Simulation summary

Crystal & Space group & Functional & Remark & Result & experiment \\
\hline
2H-WSe$_2$ & - & GFN1-xTB (tight binding) & - & shear modulus (VRH average) 40.08 GPa; Young's modulus (Voigt–Reuss–Hill average) 96.75 GPa; single-crystal elastic constant C11 183.2 GPa; single-crystal elastic constant C12 24.10 GPa; single-crystal elastic constant C13 11.90 GPa & WSe2 (P63/mmc): Young's modulus 258.6 GPa (monolayer) \\
WSe$_3$ & Pm-3m & PET-MAD-S 1.6 (machine-learned potential) & - & shear modulus (VRH average) 22.73 GPa; Young's modulus (Voigt–Reuss–Hill average) 62.25 GPa; single-crystal elastic constant C11 176.4 GPa; single-crystal elastic constant C12 31.25 GPa; single-crystal elastic constant C44 7.61 GPa & - \\
InGaAlN3 & Cm & PET-MAD-S 1.6 (machine-learned potential) & - & shear modulus (VRH average) 96.07 GPa; Young's modulus (Voigt–Reuss–Hill average) 244.3 GPa & - \\
Na$_6$PBi & P-6m2 & PET-MAD-S 1.6 (machine-learned potential) & - & shear modulus (VRH average) 10.20 GPa; Young's modulus (Voigt–Reuss–Hill average) 26.41 GPa; single-crystal elastic constant C11 40.50 GPa; single-crystal elastic constant C12 22.01 GPa; single-crystal elastic constant C13 3.75 GPa; single-crystal elastic constant C33 53.24 GPa & - \\
KGeAsCl2 & P-6m2 & PET-OMat-S (machine-learned potential) & - & shear modulus (VRH average) 5.23 GPa; Young's modulus (Voigt–Reuss–Hill average) 14.42 GPa; single-crystal elastic constant C11 25.64 GPa; single-crystal elastic constant C12 20.87 GPa; single-crystal elastic constant C13 9.41 GPa; single-crystal elastic constant C33 51.25 GPa & - \\
In$_3$Ag$_3$Sb$_2$ & Pmm2 & MACE-MPA-0 (machine-learned potential) & - & shear modulus (VRH average) 9.03 GPa; Young's modulus (Voigt–Reuss–Hill average) 25.17 GPa; isotropic Poisson ratio (VRH) 0.394; speed of sound (longitudinal, polycrystalline) 2.687 km/s; isotropic aggregate V$_S$ 1.126 km/s; elastic-constant Debye temperature T$_D$ 127.1 K & - \\
Y$_2$CaGe$_2$ & P4/mbm & PET-OMat-S (machine-learned potential) & - & shear modulus (VRH average) 37.35 GPa; Young's modulus (Voigt–Reuss–Hill average) 93.23 GPa; single-crystal elastic constant C11 105.9 GPa; single-crystal elastic constant C12 42.78 GPa; single-crystal elastic constant C13 40.59 GPa; single-crystal elastic constant C33 96.14 GPa & - \\
Sr4ICl7 & Pm & PET-OMat-S (machine-learned potential) & - & shear modulus (VRH average) 10.67 GPa; Young's modulus (Voigt–Reuss–Hill average) 27.86 GPa; isotropic Poisson ratio (VRH) 0.305; speed of sound (longitudinal, polycrystalline) 3.267 km/s; isotropic aggregate V$_S$ 1.730 km/s; elastic-constant Debye temperature T$_D$ 189.2 K & - \\
ordered Sn$_{0.5}$Si$_{0.5}$O$_2$ & C222$_1$ & PET-OMat-S (machine-learned potential) & - & shear modulus (VRH average) 17.47 GPa; Young's modulus (Voigt–Reuss–Hill average) 36.02 GPa; isotropic Poisson ratio (VRH) 0.031; speed of sound (longitudinal, polycrystalline) 3.276 km/s; isotropic aggregate V$_S$ 2.280 km/s; elastic-constant Debye temperature T$_D$ 284.9 K & - \\
Ta$_2$Si$_3$C$_5$ & R3m & PET-OMat-S (machine-learned potential) & - & shear modulus (VRH average) 102.0 GPa; Young's modulus (Voigt–Reuss–Hill average) 260.8 GPa; single-crystal elastic constant C11 369.2 GPa; single-crystal elastic constant C12 93.30 GPa; single-crystal elastic constant C13 101.0 GPa; single-crystal elastic constant C33 441.3 GPa & - \\
Zr$_3$Mg & Pm-3m & CHGNet 0.3.0 (machine-learned potential) & - & shear modulus (VRH average) 7.68 GPa; Young's modulus (Voigt–Reuss–Hill average) 22.28 GPa; single-crystal elastic constant C11 77.86 GPa; single-crystal elastic constant C12 75.64 GPa; single-crystal elastic constant C44 20.57 GPa; isotropic Poisson ratio (VRH) 0.451 & - \\
6H-SiC & P6$_3$mc & PET-OMAD-S (machine-learned potential) & - & shear modulus (VRH average) 175.8 GPa; Young's modulus (Voigt–Reuss–Hill average) 413.6 GPa; single-crystal elastic constant C11 468.9 GPa; single-crystal elastic constant C12 113.5 GPa; single-crystal elastic constant C13 56.67 GPa; single-crystal elastic constant C33 524.1 GPa & shear modulus 183 GPa (α (mainly 6H), ceramic, pressureless sintered with B, residual graphite, density 3.163 g/cm3, ultrasonic wave speeds), Young's modulus 450 GPa (α (6H)), C11 501 GPa (6H, 300 K), C12 111 GPa (6-layer polytype, single crystal, 300 K), C13 52 GPa (6H), C33 565 GPa (6H, single crystal) \\
Fe4PtNi5 & P2/m & EAM (force field) & - & shear modulus (VRH average) 56.29 GPa; Young's modulus (Voigt–Reuss–Hill average) 151.0 GPa; isotropic Poisson ratio (VRH) 0.341; speed of sound (longitudinal, polycrystalline) 4.731 km/s; isotropic aggregate V$_S$ 2.322 km/s; elastic-constant Debye temperature T$_D$ 345.7 K & - \\
HfBaPCl & R3m & PET-OMat-S (machine-learned potential) & - & shear modulus (VRH average) 19.36 GPa; Young's modulus (Voigt–Reuss–Hill average) 50.15 GPa; single-crystal elastic constant C11 69.44 GPa; single-crystal elastic constant C12 28.17 GPa; single-crystal elastic constant C13 28.12 GPa; single-crystal elastic constant C33 60.69 GPa & - \\
wurtzite ZnSe & P63mc & PBEsol & doubtful & shear modulus (VRH average) 27.97 GPa; Young's modulus (Voigt–Reuss–Hill average) 73.88 GPa; single-crystal elastic constant C11 107.9 GPa; single-crystal elastic constant C12 53.16 GPa; single-crystal elastic constant C13 41.88 GPa; single-crystal elastic constant C33 128.5 GPa & ZnSe (F-43m): shear modulus 28.5 GPa (polycrystal), Young's modulus 67.2 GPa (polycrystal, 298 K, chemical vapour deposited) \\
CdNa$_6$Br$_8$ & Fm-3m & PET-OMAD-S (machine-learned potential) & - & shear modulus (VRH average) 10.21 GPa; Young's modulus (Voigt–Reuss–Hill average) 25.51 GPa; single-crystal elastic constant C11 35.14 GPa; single-crystal elastic constant C12 7.87 GPa; single-crystal elastic constant C44 8.40 GPa; isotropic Poisson ratio (VRH) 0.249 & - \\
PbCl$_2$ & Fm-3m & PBEsol & - & shear modulus (VRH average) 12.75 GPa; Young's modulus (Voigt–Reuss–Hill average) 34.86 GPa; single-crystal elastic constant C11 74.40 GPa; single-crystal elastic constant C12 28.19 GPa; single-crystal elastic constant C44 8.37 GPa & PbCl2 (orthorhombic, Pnma): shear modulus 10.24 GPa (single crystal, 298 K, isotropic Hill average from single-crystal elastic constants, Brillouin scattering) \\
ordered In$_{0.5}$Ga$_{0.5}$As & P3m1 & PBEsol & doubtful & shear modulus (VRH average) 30.19 GPa; Young's modulus (Voigt–Reuss–Hill average) 77.59 GPa; single-crystal elastic constant C11 100.4 GPa; single-crystal elastic constant C12 45.00 GPa; single-crystal elastic constant C13 30.52 GPa; single-crystal elastic constant C33 129.7 GPa & - \\
Zr$_2$PbBaO$_6$ & Pmm2 & MACE-MPA-0+D3(BJ) (machine-learned potential) & - & shear modulus (VRH average) 69.82 GPa; Young's modulus (Voigt–Reuss–Hill average) 180.8 GPa; isotropic Poisson ratio (VRH) 0.294; speed of sound (longitudinal, polycrystalline) 5.909 km/s; isotropic aggregate V$_S$ 3.190 km/s; elastic-constant Debye temperature T$_D$ 429.1 K & - \\
Al$_3$NiCoRu & P4mm & MACE-MPA-0 (machine-learned potential) & - & shear modulus (VRH average) 100.5 GPa; Young's modulus (Voigt–Reuss–Hill average) 253.7 GPa; single-crystal elastic constant C11 284.1 GPa; single-crystal elastic constant C12 132.0 GPa; single-crystal elastic constant C13 117.4 GPa; single-crystal elastic constant C33 302.2 GPa & - \\
Al5P4As & R3m & PET-MAD-S 1.6 (machine-learned potential) & - & shear modulus (VRH average) 45.97 GPa; Young's modulus (Voigt–Reuss–Hill average) 115.1 GPa; single-crystal elastic constant C11 147.4 GPa; single-crystal elastic constant C12 46.69 GPa; single-crystal elastic constant C13 37.08 GPa; single-crystal elastic constant C33 158.3 GPa & - \\
CsRbTiCl6 & F-43m & SevenNet-0 (machine-learned potential) & - & shear modulus (VRH average) 3.17 GPa; Young's modulus (Voigt–Reuss–Hill average) 8.64 GPa; single-crystal elastic constant C11 13.23 GPa; single-crystal elastic constant C12 8.91 GPa; single-crystal elastic constant C44 4.11 GPa; isotropic Poisson ratio (VRH) 0.361 & - \\
zinc-blende GaSb & F-43m & PBEsol+D3 & - & shear modulus (VRH average) 31.64 GPa; Young's modulus (Voigt–Reuss–Hill average) 79.84 GPa; single-crystal elastic constant C11 84.67 GPa; single-crystal elastic constant C12 41.38 GPa; single-crystal elastic constant C44 40.81 GPa & shear modulus 34.2 GPa (isotropic average of measured elastic constants), Young's modulus 88 GPa (zincblende, isotropic polycrystal average), C11 89.7 GPa (302 K, ultrasonic pulse-echo), C12 40.23 GPa (cubic), C44 44.8 GPa (single crystal, 298 K, adiabatic) \\
ordered W$_{0.8}$Mo$_{0.2}$C & Cm & MACE-MPA-0 (machine-learned potential) & - & shear modulus (VRH average) 232.6 GPa; Young's modulus (Voigt–Reuss–Hill average) 598.0 GPa; isotropic Poisson ratio (VRH) 0.286; speed of sound (longitudinal, polycrystalline) 7.327 km/s; isotropic aggregate V$_S$ 4.012 km/s; elastic-constant Debye temperature T$_D$ 613.2 K & - \\